A 2D sheet of SnSSe (biaxial strain ε∥ = +6%) was studied in GGA-PBE, where its directional harmonic mean hole mass ⟨1/mh*⟩⁻¹ equals 1.885 m0, its strain energy per atom equals 62.33 meV atom⁻¹ and its avg. in-plane σ2D (tension > 0) equals 3.520 N/m.

Within TPSS, Zn3SSeTe (Cm) (uniaxially strained by -0.8% along [010]) is found to have a calculated smallest direct gap of 1.148 eV.

BaSrTi2O6 (P4/mmm) was studied in revPBE, where its electron effective mass m* equals 0.57 m0.

AlIn3N4 (P3m1) was studied in GFN1-xTB (tight binding), where its second-order elastic constant C44 equals 24.70 GPa, its Poisson's ratio (Hill) equals 0.333, its empirical Vickers hardness estimate equals 4.554 GPa, its vL (polycrystal) equals 4.682 km s⁻¹, its polycrystalline shear wave velocity equals 2.341 km s⁻¹ and its θD^el equals 309.5 K.

MoTiN2F4 (Amm2) was studied in AM05 (remark: doubtful), where its electron effective mass m* equals 0.61 m0.

Within GGA-PBEsol, InY2N3 (I4/mmm) is found to have a second-order elastic constant C33 of 312.6 GPa and a second-order elastic constant C44 of 109.9 GPa.

Within r²SCAN, NiRuSi4 (R-3m) is found to have an a of 3.859 Å, a c lattice constant of 19.40 Å, a crystal density of 5.418 g/cc and a ⟨dNN⟩ of 2.350 Å.

Within MACE-MPA-0+D3(BJ) (machine-learned potential), Bi2MnSe2Te2 (R3m) (+2% (0001) biaxial strain, out-of-plane dimension fixed) is found to have a strain energy per atom of 6.700 meV atom⁻¹ and an average of the two in-plane principal stresses (tension taken as positive) of 1.843 GPa.

PbZn2SSe2 (P-3m1) was studied in r²SCAN, where its density of states N(E) averaged over approximately EF ± 0.2 eV equals 0.034 states/eV per atom.

Fe3Co2 (P4/mmm) was studied in GGA-PBE, where its formation enthalpy equals -0.06 eV atom⁻¹.

Within PBE+D3, LiAgClBr (P4/mmm) is found to have a bulk modulus B0 of 38 GPa.

AlYIn2N4 (P3m1) was studied in GGA-PBE, where its bulk modulus B0 equals 127 GPa.

BiS2 (C2/m) was studied in PBE+D3(BJ), where its volume equals 23.2 Å^3/atom.

tetragonal tin monophosphide (under biaxial strain of -3% in the (001) plane) was studied in GGA-PBE (remark: without LO-TO splitting), where its highest-frequency Γ mode without LO–TO splitting equals 248 cm^-1.

Within GGA-PBEsol, a 2D sheet of BiSbS3 (remark: doubtful) is found to have a directional harmonic mean hole mass ⟨1/mh*⟩⁻¹ of 0.567 m0.

A 2D sheet of cadmium(II) selenide was studied in GGA-PBE, where its valence band maximum below the vacuum level equals 5.10 eV.

ZrCdH6 (R-3m) was studied in GGA-PBEsol, where its formation enthalpy equals -0.01 eV atom⁻¹.

Ga4TeSeS2 (P3m1) was studied in SevenNet-0+D3(BJ) (machine-learned potential), where its bulk modulus B0 equals 21 GPa.

Within GGA-PBEsol, TaBiBa2O6 (R-3) is found to have a calculated smallest direct gap of 2.542 eV. Experiment gives TaBiBa2O6 (R-3) a band gap of 3.2 eV (film, 40 nm, optical absorption).

Within rev-vdW-DF2, NbTiSr2O6 (P4/mmm) is found to have a density of states N(E) averaged over approximately EF ± 0.2 eV of 0.201 states/eV per atom.

Within GGA-PBE, a sheet of VSnS4 (+1.5% biaxial strain in its plane) is found to have a density of states N(E) averaged over approximately EF ± 0.2 eV of 0.393 states/eV per atom, a spin polarization around the Fermi energy of 65.86 %, a maximum site-projected spin moment of 0.737 Bohr magnetons, a strain energy per atom of 4.253 meV atom⁻¹ and an avg. in-plane σ2D (tension > 0) of 1.214 N/m.

Within GGA-PBE, WSe3 (P6/mmm) is found to have a formation enthalpy of 0.21 eV atom⁻¹.

MgCaAsBr (Pmm2) was studied in GGA-PBE, where its a equals 4.585 Å, its unit cell dimension b equals 4.762 Å, its c lattice constant equals 6.140 Å, its crystal density equals 2.715 g/cc, its ⟨dNN⟩ equals 2.707 Å and its shortest Ca–neighbor distance in the first coordination shell equals 2.824 Å.

Within CHGNet 0.3.0 (machine-learned potential), Nowotny–Juza lithium zinc nitride (+1.6% (110) biaxial strain, out-of-plane dimension fixed) is found to have a strain energy per atom of 3.908 meV atom⁻¹ and an average of the two in-plane principal stresses (tension taken as positive) of 3.546 GPa.

Ge3Si2C (Imm2) (at 15 GPa) was studied in GFN1-xTB (tight binding), where its volume equals 16.9 Å^3/atom.

Within GW (G0W0@PBE), B2SbAs (P-4m2) is found to have a calculated smallest direct gap of 1.373 eV.

cubic germanium(II) telluride (Fm-3m) (under biaxial strain of -1.5% in the (001) plane) was studied in GGA-PBEsol, where its volume equals 25.0 Å^3/atom. Experimentally, unstrained GeTe (Fm-3m) has a volume of 26.81 Å³/atom (diffraction).

Within GGA-PBE, Ta2ZrSi6 (C222) is found to have a calculated band gap Eg of 0.00 eV.

SrBa3Te4 (Pm-3m) was studied in GGA-PBEsol, where its electron effective mass m* equals 0.35 m0.

NiCoLi2O4 (P-3m1) was studied in GGA-PBEsol (remark: doubtful: it includes the strain energy of another functional's geometry), where its formation enthalpy equals -1.37 eV atom⁻¹.

Within PW91, RuZrTiN3 (P3m1) (on the lattice of HfZrTiN3) is found to have a density of states N(E) averaged over approximately EF ± 0.2 eV of 0.492 states/eV per atom.

Within PET-OMat-S+D3(BJ) (machine-learned potential), Mg5Se4Te (I-4m2) is found to have a formation enthalpy of -1.13 eV atom⁻¹.